DFT results

formula, symmetry, system, theory, remark, result, experiment
SrRuHgH6, R3m, -, PBE0, -, lowest optical phonon frequency at Γ (imaginary shown as negative) 54.01 cm^-1, -
Al6SbAsTe4, C2/m, -, DFT (r2SCAN), -, average volume per atom 23.5 Å3/atom, -
C15 TiCo2, -, under biaxial strain of +3% in the (110) plane, DFT (LDA), -, lowest optical phonon frequency at Γ (imaginary shown as negative) -88.63 cm^-1, -
CaCdO2, #123, -, vdW-DF3-opt1, -, theoretical band gap Eg 0.41 eV, "Cd0.5Ca0.5O (alloy, Fm-3m): optical gap 2.83 eV"
Mn2Co3Al, #65, under biaxial strain of +1.5% in the (100) plane, DFT (r2SCAN), -, lattice constant a 3.961 Å; cell parameter along the b axis 12.17 Å; c 2.898 Å; theoretical density 7.455 g/cm^3; avg. NN distance rNN 2.454 Å; d_min(Al–first shell) 2.454 Å, -
Ti2ZnAl3, P63/mmc, -, hybrid DFT (HSE06), -, average volume per atom 15.5 Å3/atom, -
K2CdGeTe4, #82, -, DFT (r2SCAN), -, electron effective mass m* 2.14 m_0, -
Hf2ScN, #194, "ε_[11-20] = -2.4%, uniaxial", DFT (PBEsol), -, DOS within ~0.2 eV of EF 1.052 states/eV per atom; strain-induced change in total energy 7.396 meV per atom; uniaxial normal stress (compression negative) -5.665 GPa, -
GaAlAs2, #156, under biaxial strain of +0.5% in the (0001) plane, SCAN, -, average volume per atom 23.0 Å3/atom, -
RbLiMg3O4, #8, -, SevenNet-l3i5+D3(BJ) (machine-learned potential), -, heat of formation -2.33 eV/atom, -
VFe3Se4, #215, -, mBEEF, doubtful, heat of formation -0.47 eV/atom, -
TaPd, #123, -, SevenNet-0 (machine-learned potential), -, ω_max(Γ) of the simulation cell 160.3 cm^-1, -
BaPt2Zn2, #139, at 3 GPa, MACE-MPA-0 (machine-learned potential), -, lowest optical phonon frequency at Γ (imaginary shown as negative) 60.66 cm^-1, -
GeSn2C3, P3m1, -, r2SCAN-L, -, theoretical band gap Eg 1.14 eV, -
HfRhSi2, #31, -, TM, -, heat of formation -0.86 eV/atom, -
BaCa4O5, C2/m, -, PBE0-1/3, -, theoretical minimum direct band gap 6.305 eV, -
NiAs-type IrSb, -, "ε_[1-100] = +2.4%, uniaxial", DFT (PBEsol), -, lowest optical phonon frequency at Γ (imaginary shown as negative) 32.41 cm^-1, -
Cu2HgZrSe2Te2, Fmm2, +2% biaxial strain in the (100) plane, PET-OMat-S (machine-learned potential), -, strain-induced change in total energy 4.932 meV per atom; mean in-plane normal stress in the tension-positive convention 1.436 GPa, -
SnSe2O6, #14, "ε_biax = +2.4% in the (100) plane, all other strains zero", r2SCANh, -, theoretical minimum direct band gap 4.840 eV, -
AlGa2NO7, #8, -, DFT (r2SCAN), -, direction-averaged hole mass mh (harmonic mean) 2.688 m_0, -
SnGe3C2, #156, at 5 GPa, hybrid DFT (HSE06), -, lowest optical phonon frequency at Γ (imaginary shown as negative) 60.07 cm^-1, -
MgO, #160, -, DFT (PBEsol), -, static εr 6.0, "MgO (phase not stated): static permittivity 9.6 (single crystal, 77 K)"
In4PAsSb2, #38, -, hybrid DFT (HSE06), -, lowest optical phonon frequency at Γ (imaginary shown as negative) 39.02 cm^-1, -
WNi2, #71, under biaxial strain of -2% in the (001) plane, DFT (PBEsol), -, average volume per atom 11.7 Å3/atom, -